## CCrN2V2 (space group No. 139)
v2-sregTM results
remark: not the ground state
net spin moment: 0.19 μ_B/atom

## CdPb3S3Se3Zn2 (space group No. 8)
MACE-MPA-0 (machine-learned potential) results
lowest ω_opt(Γ) (< 0 if imaginary): 17.71 cm^-1

## GaNb2Sn3 (space group No. 43)
GGA-PBEsol results
D(E) averaged from about 0.4 eV below to about 0.4 eV above E_F: 0.557 states/eV per atom

## NbPtSeSn2Te7 (space group No. 6), uniaxial strain ε = -2.25% along [001]
HSE06 hybrid DFT results
D(E) averaged from about 0.4 eV below to about 0.4 eV above E_F: 0.333 states/eV per atom

## C8H10Se4 (space group P21)
HSE06+D3 results
crystal density: 2.485 g/cc
avg. NN distance r_NN: 1.252 angstrom
lattice constant a: 6.385 angstrom
length of lattice vector b: 14.64 angstrom
unit-cell edge length c: 6.503 angstrom
β angle of the conventional unit cell: 111.9 °

## TaW5Nb (space group Fmm2)
GGA-PBEsol results
calculated band-gap energy: 0.00 eV

## CoNbPtRu (space group No. 47), -1.5% isotropic strain within the (001) plane
HSE06 hybrid DFT results
D(E) averaged from about 0.2 eV below to about 0.2 eV above E_F: 0.279 states/eV per atom
average electron speed at the Fermi level: 6.843 10⁵ m/s

## ordered Al2SiSe0.5S0.5 (space group No. 121)
HSE06 hybrid DFT results
calculated band-gap energy: 1.15 eV

## Cu3Mg4Ru (space group No. 123)
HSE06 hybrid DFT results
remark: without LO-TO splitting
highest Γ-point phonon frequency: 301 cm^-1

## C6H8Cl4Hg2N2 (space group No. 2)
HSE06+D3(BJ) results
V/N: 13.9 Å³/atom
measured: volume = 13.95 Å³/atom (100 K, diffraction)

## Pt4Al (space group I4/m)
EAM (force field) results
remark: without LO-TO splitting
highest Γ-point phonon frequency: 274 cm^-1

## ordered Sn0.4Ge0.6 (space group No. 160)
r2SCAN meta-GGA results
lattice constant a: 4.274 angstrom
unit-cell edge length c: 52.35 angstrom
crystal density: 5.479 g/cc
avg. NN distance r_NN: 2.564 angstrom

## AsCsP2Zn4 (space group No. 123)
HSE06 hybrid DFT results
calculated band-gap energy: 1.02 eV

## bismuth-IV (space group No. 64), (010) in-plane biaxial strain of -2.25%, no out-of-plane cell relaxation
DFT-LDA results
D(E) averaged from about 0.2 eV below to about 0.2 eV above E_F: 0.532 states/eV per atom

## NO2SrTa (space group No. 99)
HISS+SOC results
remark: without LO-TO splitting
highest Γ-point phonon frequency: 783 cm^-1

## In4BAs3Sb2 (space group R3m), +1% biaxial strain in the (11-20) plane
PET-OMat-S (machine-learned potential) results
V/N: 29.0 Å³/atom

## Al2Be8CoIr (space group No. 115), uniaxial strain ε = -0.5% along [100]
r2SCAN meta-GGA results
V/N: 9.1 Å³/atom

## CaHfN2O8 (space group No. 147), constrained to the SrHfN2O8 lattice
HSE06 hybrid DFT results
remark: doubtful
effective mass of electrons: 3.49 mₑ

## ordered Sc0.4Al0.4Ga0.2N (space group No. 166)
HSE06 hybrid DFT results
calculated lowest direct band-gap energy E_dir: 3.464 eV
Hill-averaged shear modulus G_H: 153.2 GPa
VRH Young's modulus: 379.9 GPa
elastic stiffness c11: 498.4 GPa
elastic stiffness c12: 139.8 GPa
elastic stiffness c13: 93.00 GPa

## LaY5As6 (space group C2/m), +2% biaxial strain in the (010) plane, other dimensions held
PET-MAD-S 1.6 (machine-learned potential) results
strain energy E_s: 10.51 meV/atom
average of the two in-plane principal stresses (tension taken as positive): 3.137 GPa

## ClISn (space group No. 62), uniaxial strain ε = -0.5% along [010]
r2SCAN+rVV10 results
largest Sn–ligand distance in the first coordination shell: 3.075 angstrom
strain averaged over the two transverse directions: 0.293 %

## CuHgTa (space group No. 129)
PET-OMat-S (machine-learned potential) results
E_form: 0.15 eV/atom

## Ge2MoNi2Si4 (space group No. 21), constrained to the Ti2MoGe2Si4 lattice
GGA-PBEsol results
D(E) averaged from about 0.2 eV below to about 0.2 eV above E_F: 0.617 states/eV per atom

## ordered Ga0.75Al0.25P0.25Sb0.75 (space group No. 160), -0.5% isotropic strain within the (0001) plane
GGA-PBEsol results
D(E) averaged from about 0.2 eV below to about 0.2 eV above E_F: 0.044 states/eV per atom
strain energy E_s: 0.579 meV/atom
average of the two in-plane principal stresses (tension taken as positive): -0.624 GPa

## AlGaNi2Sn (space group No. 10)
GGA-PBEsol results
V/N: 14.8 Å³/atom

## Au3CaGa (space group No. 107)
r2SCAN meta-GGA results
calculated band-gap energy: 0.00 eV

## neptunium disilicide (space group No. 15), +3% isotropic strain within the (001) plane
GGA-PBEsol results
V/N: 18.3 Å³/atom

## ZrTiCo2 (space group P4/mmm), P4/mmm order with 67% unlike pairs
PET-OMat-S (machine-learned potential) results
V/N: 14.8 Å³/atom

## monoclinic indium tantalate, uniaxial strain ε = -2% along [100]
LAK results
V/N: 12.3 Å³/atom
measured: unstrained InTaO4 (P2/c): volume = 11.98 Å³/atom (diffraction)

## Ge5Ni4V2 (space group No. 72), uniaxial strain ε = -1% along [100]
r2SCAN+rVV10 results
D(E) averaged from about 0.4 eV below to about 0.4 eV above E_F: 0.638 states/eV per atom

## Cs2Hg2Te3 (space group No. 12)
r2SCAN meta-GGA results
m_h* (harmonic average over directions): 0.467 mₑ

## In4NbRh6Ti (space group No. 65)
optB88-vdW results
D(E) averaged from about 0.4 eV below to about 0.4 eV above E_F: 0.695 states/eV per atom